First-principles data

Compound  Space group  expt.  Functional  Volume [Å³ per atom]
La6TcBr10  P-1, No. 2  -  r²SCAN+rVV10  35.3
Pd2GeSi  P21/m, No. 11  -  r²SCAN  15.5
Zr2Rh2Zn  Immm, No. 71  -  r²SCAN  17.6
NaPtVO5  C2/c, No. 15  -  r²SCAN  12.3
Lu2CI2  P-3m1  -  r²SCAN+rVV10  25.2
SrMg9Pd2  I41/amd, No. 141  -  r²SCAN  22.3
BaMgPdGa2  Imm2  -  r²SCAN  22.9
In2Sn3Br8  C2/m, No. 12  -  r²SCAN+rVV10  35.6
CoNi5Ir2  Pbam  -  r²SCAN  11.7
FeCo2Zn  P4/mmm  -  r²SCAN  11.6
ZrPd3Zn2  P4/mmm, No. 123  -  r²SCAN  15.3
ThTiPt4Al2  R-3m, No. 166  -  r²SCAN  17.7
molybdenum triiodide  P63/mcm, No. 193  -  r²SCAN+U+rVV10  37.5
Cu3Co(PO4)4  Pm, No. 6  -  r²SCAN+U  12.3
rubidium 2-thiobarbiturate  C2/m, No. 12  volume = 12.85 Å³/atom (300 K, diffraction)  r²SCAN  13.0
Rh2MnGe  P4/mmm  -  r²SCAN  13.9
C10H20O4  P-1, No. 2  -  r²SCAN+rVV10  7.6
NH4PbCl3  R3, No. 146  -  r²SCAN  19.6
Cs2MgGeBr6  Fm-3m, No. 225  -  r²SCAN+rVV10  32.1
Gd4Ni11In20  C2/m, No. 12  -  r²SCAN  18.9
La2FeSi3  Fmmm, No. 69  -  r²SCAN  21.8
CuZn5  Cm  -  r²SCAN  13.4
Zr5TiIn4  P4/mmm, No. 123  -  r²SCAN  21.7
PbScO(AsO4)  C2/c, No. 15  -  r²SCAN  14.1
V2Rh3In  P4/mmm, No. 123  -  r²SCAN  14.6
lanthanum chloromolybdate  C2/m, No. 12  -  r²SCAN  19.6
K2Tc3S6  C2/c, No. 15  -  r²SCAN  21.8
BaSrNbO4  I4mm, No. 107  -  r²SCAN  15.4
Nb2VRu5B2  P4/mbm, No. 127  -  r²SCAN  12.7
Ti3Ge  Pm-3m, No. 221  -  r²SCAN  16.0
CsLa(SeO4)2  P-3, No. 147  -  r²SCAN  20.6
Ce2MnScS6  R3  -  r²SCAN  23.5